DFT results

- monoclinic rubidium hydroxide (RbOH) (P2_1/m), -0.8% (001) biaxial strain: B3LYP theoretical lowest direct band-gap energy E_dir 4.943 eV
- orthorhombic O6 Si2 W1 (C222): HSE06 theoretical lowest direct band-gap energy E_dir 2.298 eV
- Mg3Zn2CdTe6 (P31m): r²SCAN+D4 theoretical lowest direct band-gap energy E_dir 1.890 eV
- monoclinic Cd1 Hg1 S4 Zn2 (Cm), -3.6% (010) biaxial strain: PBE0@PBE theoretical lowest direct band-gap energy E_dir 2.632 eV
- Ga2AlSb3 (P3m1): GW (G0W0 from PBE) theoretical lowest direct band-gap energy E_dir 0.866 eV
- PbHgSSe (P63mc): rev-vdW-DF2 theoretical lowest direct band-gap energy E_dir 0.663 eV
- rhombohedral Al1 In1 P1 Sb1 (R3m), under biaxial strain of +2% in the (0001) plane, other dimensions fixed: HSE06 theoretical lowest direct band-gap energy E_dir 0.501 eV
- Cd4SnSiO8 (I-4), -1.5% uniaxial strain along [001]: r2SCAN theoretical lowest direct band-gap energy E_dir 1.500 eV
- Hf1 S3 Se3 W2, two-dimensional (2D) nanosheet, ε_biax = +1% in plane: r2SCAN theoretical lowest direct band-gap energy E_dir 0.631 eV
- quartz-type germanium dioxide, under biaxial strain of +2.4% in the (0001) plane, other dimensions fixed: r²SCAN+D3(BJ) theoretical lowest direct band-gap energy E_dir 3.857 eV [measured: unstrained GeO2 (hexagonal, quartz type, P3121): band gap 6.6 eV]
- trigonal Ge1 O4 Zn3 (P3m1): LDA theoretical lowest direct band-gap energy E_dir 1.105 eV
- trigonal Cd1 Ge1 Sb2 Se5 (P3m1), +0.5% (0001) biaxial strain: HSE06@PBE (remark: doubtful: the step to a band edge, which was taken from another method's bands, may not hold here) theoretical lowest direct band-gap energy E_dir 0.490 eV
- monoclinic ordered Ge0.5Si0.5O2 (Cm), under biaxial strain of -3% in the (100) plane, other dimensions fixed: HSE06@PBE theoretical lowest direct band-gap energy E_dir 6.381 eV
- tetragonal C3 Si2 Sn1 (I-4m2), +1.2% (001) biaxial strain: HSE06@PBE theoretical lowest direct band-gap energy E_dir 2.621 eV
- Ga1 S1 Se1 Tl1, two-dimensional (2D) nanosheet: PBEsol theoretical lowest direct band-gap energy E_dir 0.466 eV
- orthorhombic ZnSiN2 (Pna21): HSE06@PBE theoretical lowest direct band-gap energy E_dir 4.975 eV
- vacancy-ordered double perovskite cesium hexachlorotitanate: PBE theoretical lowest direct band-gap energy E_dir 2.276 eV
- tetragonal Br1 Cl1 F2 Pb2 (P4mm), +3% [100] uniaxial strain: GW (G0W0 from PBE) theoretical lowest direct band-gap energy E_dir 4.240 eV
- tetragonal calcium titanate (CaTiO3) (P4mm): PBE0 theoretical lowest direct band-gap energy E_dir 5.256 eV [measured: CaTiO3 (orthorhombic perovskite, Pnma): smallest direct gap 3.5 eV (Gamma-Gamma, approximate)]
- rhombohedral ordered Sr0.5Ca0.5O (R-3m), +2.4% [0001] uniaxial strain, lateral dimensions fixed: HSE06+D4 theoretical lowest direct band-gap energy E_dir 5.208 eV
- trigonal ordered Mg0.25Zn0.75O (P3m1), under biaxial strain of -3.6% in the (0001) plane, other dimensions fixed: PBEsol theoretical lowest direct band-gap energy E_dir 1.065 eV [measured: Mg0.25Zn0.75O (alloy, wurtzite, P63mc): band gap 3.8 eV (film, 300 K, optical absorption)]
- monoclinic As8 Ge3 K4 Na4 Si1 (C2), under biaxial strain of -3.6% in the (001) plane, other dimensions fixed: PBE0@PBE theoretical lowest direct band-gap energy E_dir 2.087 eV
- MoSeTe (P-6m2), +2.25% uniaxial strain along [1-100], other dimensions held: HSE06 theoretical lowest direct band-gap energy E_dir 0.927 eV
- Ge2SiN4 (Pm), +3% biaxial strain in the (001) plane, other dimensions held: HSE06@PBE theoretical lowest direct band-gap energy E_dir 3.749 eV